Computed values

DFT (PBEsol) run on stannite Cu2CdSnSe4 finished: lattice constant a = 5.804 Å, cell length c = 11.40 Å [measured: a = 5.834, c = 11.404 Å (experimental column)]
DFT (PBE) run on B-type Sc2O3 (space group C2/m) finished: lattice constant a = 13.37 Å, lattice parameter b = 3.209 Å, cell length c = 8.040 Å
DFT (PBEsol) run on cubic TaNiSi (space group F-43m) finished: lattice constant a = 5.609 Å, mass density = 10.08 g/cm3, average nearest-neighbour interatomic distance = 2.429 Å, minimum atomic pair distance r_min = 2.429 Å
DFT (PBE) run on Ba3C (space group P-31m) finished: lattice constant a = 7.746 Å, cell length c = 7.319 Å
DFT (PBEsol) run on TiW (space group Cmmm) finished: lattice constant a = 3.138 Å, lattice parameter b = 4.508 Å, cell length c = 4.423 Å, mass density = 12.30 g/cm3, average nearest-neighbour interatomic distance = 2.712 Å, minimum atomic pair distance r_min = 2.712 Å
r2SCAN+D3(BJ) run on triclinic ordered W0.5Mo0.5TeS0.5Se0.5 (space group P1) finished: lattice constant a = 3.379 Å, lattice parameter b = 5.817 Å, cell length c = 14.18 Å
r2SCAN meta-GGA run on trigonal Cd3Se2Te (space group P3m1), P-on-Se substitution (site 2 of 2), 12.5% P finished: lattice constant a = 4.391 Å, cell length c = 10.95 Å, ⟨d⟩ from the doped site to its 4 NNs = 2.502 Å, change in cell volume per atom = -1.356 %
DFT (PBEsol) run on rhombohedral MnCo7 (space group R-3m), Al-on-Co substitution (site 1 of 4), 1 in 28 finished: lattice constant a = 3.938 Å, cell length c = 19.34 Å, ⟨d⟩ from the doped site to its 8 NNs = 2.422 Å, change in cell volume per atom = 0.354 %